Compound	Symmetry	System	Functional	Remark	Result	measured
Ga2AlBN2As2	Pm	1 + 1 superlattice	SevenNet-l3i5 (machine-learned potential)	-	formation energy from the elements -0.19 eV per atom	-
Mn3Fe3Sn2	P-6m2, No. 187	-	DFT-PBE	-	electronic density of states near the Fermi level (within about 0.4 eV) 0.849 states/eV per atom; spin polarization ratio near the Fermi energy 15.16 %; maximum atom-resolved spin moment 1.900 Bohr magnetons	-
α-cristobalite aluminum phosphate	-	-	DFT (LDA)	-	crystallographic density D_x 2.359 g cm⁻³; mean nearest-neighbor separation 1.561 angstrom; lattice parameter a 7.034 angstrom; b-axis length 7.040 angstrom; cell length c 6.933 angstrom; mean interatomic distance between aluminum and its 4 nearest neighbouring atoms 1.733 angstrom	density = 2.28 g/cm³ (orthorhombic (pseudotetragonal), calculated from X-ray cell), a = 7.084, b = 7.082, c = 6.999 Å (powder, on the paper's own axes)
ordered WGe0.25Si1.75	Imm2, No. 44	-	DFT-PBEsol	-	formation energy from the elements -0.38 eV per atom	-
Pd2CoNiGe2Si2	Pm, No. 6	(2,2) superlattice	DFT-r2SCAN	doubtful: the average over energy may be far from the value at the Fermi level itself, and can even change the other way	electronic density of states near the Fermi level (within about 0.4 eV) 0.287 states/eV per atom	-
GeSb2Te4	-	sheet, two layers, parallel, Te over a deeper Te	rev-vdW-DF2	doubtful	work function Φ 4.41 eV	-
HfSTe	-	2D form, bilayer, parallel stacking, S above a hollow site	PBE+D3(BJ)	doubtful	work function Φ 5.21 eV	-
ordered Ge0.5Sn0.5O2	P21/m, No. 11	-	RPBE	-	atomic volume 13.3 A^3/atom	-
Ti2V2Si3Pd	Pmmm, No. 47	-	rSCAN	-	calculated band gap E_g 0.00 eV	-
TaS2	-	sheet	r2SCAN+rVV10	-	work function Φ 5.11 eV	-
SnGeSeS	Pm, No. 6	-	r2SCAN+rVV10	-	hole effective mass (harmonic mean over directions) 0.434 mₑ	-
ZrTi2VSi2Ge2	Pmmm, No. 47	(2,2) superlattice	DFT-PBEsol	-	crystallographic density D_x 5.983 g cm⁻³; mean nearest-neighbor separation 2.578 angstrom; lattice parameter a 3.621 angstrom; b-axis length 4.440 angstrom; cell length c 15.17 angstrom; mean interatomic distance between silicon and its 12 nearest neighbouring atoms 2.783 angstrom	-
InAlAsP	Pmm2, No. 25	-	DFT-PBE	-	calculated band gap E_g 0.89 eV	-
CeCuSn	P63/mmc	-	DFT-r2SCAN	-	maximum atom-resolved spin moment 0.933 Bohr magnetons	-
HfSe2	-	sheet, two layers, parallel, Se over Hf	PBE+D3(BJ)	-	calculated smallest valence-to-conduction band gap at the same k-point 1.415 eV	-
Cs2Sn2IBr4Cl	P4/mmm, No. 123	(1,1) superlattice	DFT-PBEsol	-	formation energy from the elements -1.34 eV per atom	-